SevenNet-0+D3(BJ) (machine-learned potential) run on InGaAlP3 in Cm, (010) surface, 3.9 Å film finished: surface energy = 0.81 J/m²
optB88-vdW run on SnAgLi2(110) in #225, 9.2 Å film finished: density of states within about 0.2 eV of the Fermi level = 0.402 states/eV per atom
PET-OMat-S (machine-learned potential) run on Li4SiCPN3 in #38 (remark: doubtful: the cell and its end members may not have kept one structure) finished: energy of mixing from Li4C2PN3 and Li4Si2PN3 in the Amm2 structure = 16.32 meV/atom
HSE06@PBE run on PbHgTe2 in R3m, sheet, 2 layers finished: computed band gap = 0.88 eV
MACE-MPA-0 (machine-learned potential) run on ordered Sn0.75Ge0.25O2 in #71, In atom occupying a Sn lattice site (site 1 of 2), 1 in 6 finished: substitution energy = 1.48 eV
PBEsol run on RuAsP(100) in #31, 4.4 Å film finished: surface energy = 1.80 J/m²
PBE run on Al2GaSb3(11-20) in #156, 8.7 Å film finished: computed band gap = 0.66 eV
PBE+D3(BJ) run on MnBi2Se2Te2 in R-3m, sheet, 1 layer finished: largest spin moment on one atom = 4.272 μB
PBE run on monoclinic niobium ditelluride(010), 3.6 Å film finished: mean distance to the nearest neighbour = 2.690 Å, distance between the film's outermost nuclei = 2.956 Å, shortest distance between two atoms = 2.690 Å
PBE0@PBE run on BiSbTe3 in #160, 2D form, 2 layers finished: computed band gap = 1.15 eV
PBE run on Al8Cu2PtIr in #89 finished: energy of formation = -0.44 eV per atom
PBEsol run on Ag in Fm-3m finished: volume = 16.7 Å³ per atom [expt.: volume 16.87 Å³/atom (diffraction)]
HSE06 run on Pb3S2Se(11-20) in #164, 4.2 Å film finished: computed smallest direct gap = 2.503 eV
r²SCAN+D3(BJ) run on ordered GaTe0.5Se0.5 in #160, 2D form, 1 layer (remark: doubtful) finished: ionization potential = 5.72 eV
vdW-DF-cx run on BST50 (BaSrTi2O6) in #38 finished: volume = 12.3 Å³ per atom
revTPSS run on ordered Mg0.75Zn0.25O in #221, neutral Zn-site vacancy, 32-atom cell finished: largest spin moment on one atom = 0.134 μB
r²SCAN run on InTi2C MAX phase (remark: doubtful: it includes the strain energy of another functional's geometry) finished: energy of formation = -0.83 eV per atom
PBE run on ScRh3B in Pm-3m, C substituting for B, 25% C finished: density of states within about 0.4 eV of the Fermi level = 0.477 states/eV per atom
PBEsol run on Sc2AlN3 in C2/c, (010) surface, 13.9 Å film finished: electron affinity = 3.56 eV
PBE run on Al4PAsSb2(11-20) in #160, 6.3 Å film finished: ionization potential = 5.07 eV
PBEsol run on AlGaHgO4(11-20) in #160, 7.8 Å film finished: surface energy = 0.43 J/m²
GFN1-xTB (tight binding) run on Si4Ge3C in #215 finished: volume = 19.5 Å³ per atom
PET-OMat-S (machine-learned potential) run on Hf5Si3 in #193, neutral H interstitial, 32-atom cell, Si-rich finished: defect formation energy = -0.59 eV
PBE run on rutile magnesium fluoride(001) in #136, 6.2 Å film finished: surface energy = 0.88 J/m²